DFT results

Formula  Space group  System  Method  Volume [Å³/atom]  experiment
LaIrZn  P$\bar{6}$m2, #187  +0.8% axial strain in the [1$\bar{1}$00] direction  hybrid DFT (HSE06)  22.0  -
zinc blende GeC  F$\bar{4}$3m, #216  -  AFQMC  11.9  -
Pb$_{5}$S$_{2}$Se$_{2}$Te  R3m, #160  -  PET-OMat-S (machine-learned potential)  29.8  -
Sc$_{2}$TiPd$_{3}$  Cmmm, #65  -  MACE-MPA-0 (machine-learned potential)  17.6  -
TeS$_{2}$  P$\bar{3}$m1, #164  under biaxial strain of +1.5% in the (0001) plane  rev-vdW-DF2  24.7  -
ZnC$_{4}$H$_{4}$SeS$_{3}$  P1, #1  -  DFT (r2SCAN)  17.3  -
L10 VPt  -  -  r2SCAN+SOC  14.0  volume 14.08 Å³/atom (diffraction)
YScGe  P4/nmm, #129  -  r2SCAN+SOC  23.2  -
TiCu$_{2}$Sb  P4/mmm, #123  -  hybrid DFT (HSE06)  15.5  -
GdSiO  C2/m, #12  +1% axial strain in the [11$\bar{2}$0] direction  r2SCANh  17.9  -
VNbWC$_{3}$  I4mm, #107  +0.5% axial strain in the [100] direction  PET-MAD-S 1.6 (machine-learned potential)  10.3  -
CsBiS$_{2}$  R3m, #160  -  DFT-PBEsol  29.6  -